DFT (PBEsol) run on TaRhAu2 (space group P4/mmm) finished: bulk modulus = 231 GPa
HSE06 hybrid DFT run on BaLaTe2 (space group R-3m), biaxial ε∥ = +1%, (0001) plane (remark: without LO-TO splitting) finished: highest zone-center phonon = 135 cm-1
HSE06+D3 run on NO2 (space group P-1), at a pressure of 4 GPa finished: volume = 10.9 Å³/atom [measured: NO2 (P21/c) at ambient pressure: volume 13.54 Å³/atom (228 K, diffraction)]
DFT (PBEsol) run on scheelite LuNbO4 finished: static dielectric constant = 23.2 [measured: LuNbO4 (C2/c): static permittivity 17.4 (ceramic, microwave frequency (GHz))]
DFT (PBEsol) run on Si3C (space group Imm2), biaxial ε∥ = -4.5%, (001) plane finished: calculated band gap = 0.00 eV
GFN1-xTB (tight binding) run on Al3BP3As (space group Pmm2) finished: shear modulus (Hill average) = 39.62 GPa, Young's modulus (Hill average) = 102.3 GPa, Poisson's ratio (Hill average) = 0.290, Vickers hardness (empirical estimate) = 5.983 GPa, longitudinal speed of sound in a polycrystal = 6.856 km/s, transverse speed of sound in a polycrystal = 3.726 km/s
r2SCAN meta-GGA run on Sc6Al2O (space group Fm-3m) finished: lowest optical phonon at the zone centre (negative if imaginary) = 103.3 cm⁻¹
MS-PBEl run on NbMoCu2Al4 (space group P-4m2) finished: volume = 14.7 Å³/atom
r2SCAN meta-GGA run on NaSrP (space group R-3m) finished: calculated smallest direct gap = 1.362 eV
DFT (PBEsol) run on SrCaCl4 (space group P4/mmm), 1:1 superlattice (remark: doubtful) finished: hole mass (harmonic mean over directions) = 0.955 m_e
MACE-MPA-0 (machine-learned potential) run on SrH2CaO2BrCl (space group Cm) finished: formation energy = -2.21 eV/atom
rSCAN run on CdZnGeSe4 (space group I-4) (remark: doubtful) finished: hole mass (harmonic mean over directions) = 0.344 m_e
r2SCAN meta-GGA run on LiCuInGaTe4 (space group I-4) finished: volume = 30.0 Å³/atom
r2SCAN meta-GGA run on BaPdZn2 (space group R-3m) finished: lowest optical phonon at the zone centre (negative if imaginary) = 52.22 cm⁻¹
HSE06 hybrid DFT run on AlTe (space group Fm-3m), +1.5% strain along [001], no Poisson relaxation (remark: without LO-TO splitting) finished: highest zone-center phonon = 139 cm-1
r2SCAN meta-GGA run on LaCoAl6 (space group P4/mmm) finished: volume = 18.5 Å³/atom